Simulation summary

formula & symmetry & case & method & remark & result & lab value \\
\hline
triclinic NbTe$_2$Br$_2$ & P-1, No. 2 & - & rVV10 & without LO-TO splitting & ω$_{max}$(Γ) 248 1/cm & - \\
tetragonal BaZn$_2$GeSi & I4mm, No. 107 & - & DFT-PBEsol & without LO-TO splitting & ω$_{max}$(Γ) 313 1/cm & - \\
tetragonal Rb$_2$Mg$_2$SbBi & P4mm, No. 99 & - & PET-OMat-S (machine-learned potential) & - & volume 36.0 A^3/atom & - \\
rhombohedral CaLa$_2$SnO$_6$ & R3, No. 146 & using the PbLa$_2$SnO$_6$ cell parameters & PBEsol+D3(BJ) & - & calculated E$_g$ (direct) 3.277 eV & - \\
AuPd2 & Fm-3m & - & HSE12 & - & density of states within about 0.4 eV of the Fermi energy 1.002 states/eV per atom; ω$_{max}$(Γ) of the simulation cell 186.6 1/cm & - \\
LaTaN2O & Fmm2 & - & B3PW91 & - & calculated E$_g$ (direct) 2.946 eV & LaTaN2O (alloy, Imma): band gap 2.0 eV (optical measurement) \\
monoclinic InAl$_4$Sb$_5$ & Cm, No. 8 & - & DFT-r2SCAN & without LO-TO splitting & ω$_{max}$(Γ) 319 1/cm & - \\
orthorhombic BiInS$_3$ & Cmc2$_1$, No. 36 & - & r2SCAN+D3(BJ) & - & lattice parameter a 4.061 Å; unit-cell edge length b 20.08 Å; lattice constant c 6.556 Å; ρ$_{calc}$ 5.218 g cm⁻³; mean distance to the closest neighbouring atom 2.524 Å; mean separation ⟨d⟩ between bismuth and its 6 closest neighbors 2.819 Å & - \\
In2Ga2AsP2Sb & P2 & at 1 GPa & SevenNet-l3i5 (machine-learned potential) & without LO-TO splitting & ω$_{max}$(Γ) 316 1/cm & - \\
brookite (titanium(IV) oxide) & - & -0.8% [001] uniaxial strain & DFT-PBEsol & - & ε$_s$ 63.8 & unstrained TiO2 (brookite, Pbca): static permittivity 80 (natural mineral sample) \\
Si4GeSn3 & R3m & +2% biaxial strain in the (0001) plane & GFN1-xTB (tight binding) & - & energy relative to the unstrained structure 5.471 meV/atom; avg. in-plane stress (+ = tension) 1.628 GPa & - \\
rhombohedral Al$_4$PBiSb$_2$ & R3m, No. 160 & - & DFT-PBEsol & - & formation energy -0.11 eV per atom & - \\
trigonal Zr$_2$Pt$_2$Se$_7$Te & P3m1, No. 156 & +1.5% [1-100] uniaxial strain & r2SCAN+D3(BJ) & - & lattice parameter a 3.829 Å; lattice constant c 22.94 Å; ρ$_{calc}$ 7.210 g cm⁻³; mean distance to the closest neighbouring atom 2.622 Å; d$_{min}$(Zr–first shell) 2.689 Å; longest Zr bond length in the first coordination shell 2.712 Å & - \\
rhombohedral Nb$_2$NiAl$_3$ & R-3m, No. 166 & - & DFT-HSE06 & - & lowest q = 0 optical phonon frequency ν$_{opt}$ (minus sign if imaginary) 134.0 1/cm & - \\
tetragonal Mg$_2$ZnN$_2$ & I4/mmm, No. 139 & at a pressure of 8 GPa & DFT-r2SCAN & - & lattice parameter a 3.050 Å; lattice constant c 12.00 Å; ρ$_{calc}$ 4.224 g cm⁻³; mean distance to the closest neighbouring atom 1.938 Å; d$_{min}$(Zn–first shell) 1.815 Å; longest Zn bond length in the first coordination shell 1.815 Å & - \\
rhombohedral La$_4$Sc & R-3m, No. 166 & at a pressure of 2 GPa & DFT-HSE06 & - & density of states within about 0.2 eV of the Fermi energy 1.115 states/eV per atom & - \\